Simulation summary

AgGaS2 [P3m1, #156], -3% uniaxial strain along [11-20] by r2SCAN → atomic volume 19.5 A^3/atom [observed: unstrained AgGaS2 (I-42d): volume 21.30 Å³/atom (diffraction)]
NaBaVF6 [P312, #149], +1% biaxial strain in the (0001) plane, other dimensions held by TASK → maximum spin magnetic moment on a single atom 1.973 μB
TiW [I41/amd] by LDA → N(E) within ~0.4 eV of EF 1.442 states/eV per atom
ZnNi3 [I4/mmm, #139], on the lattice of NbNi3 by PBEsol → net magnetization 0.30 Bohr magnetons per atom
RhAu3Cu4 [I4/mmm, #139] by PBEsol → elastic modulus C33 192.0 GPa, elastic modulus C44 96.15 GPa, Poisson's ratio (Hill) 0.372, polycrystalline longitudinal sound velocity 4.196 km/s, transverse elastic wave velocity in the polycrystal 1.891 km/s, θD^el 265.1 K
C10H18Br2N4Te2Sn [P-1, #2] by PET-MAD-S 1.6+D3(BJ) (machine-learned potential) → atomic volume 12.1 A^3/atom
Ge3Pb5 [Fmm2] by vdW-DF3-opt1 → N(E) within ~0.2 eV of EF 0.263 states/eV per atom
EuLiTeF [P4/nmm, #129] by r2SCAN → lowest zone-center optical phonon frequency (negative if imaginary) 71.70 cm⁻¹
AgFeSnSe4 [Imma, #74] by r2SCAN → maximum spin magnetic moment on a single atom 1.325 μB
CaPdO3 [P63mc, #186] by PET-OMAD-S (machine-learned potential) (remark: without LO-TO splitting) → highest-frequency Γ mode without LO–TO splitting 655 cm⁻¹
AlSb [P63/mmc] by HSE06 → calculated VBM–CBM gap 0.00 eV [observed: AlSb (phase not stated): band gap 1.6 eV (indirect, conduction minimum near X)]
TaNiGe [Imm2] by PBEsol → atomic volume 14.0 A^3/atom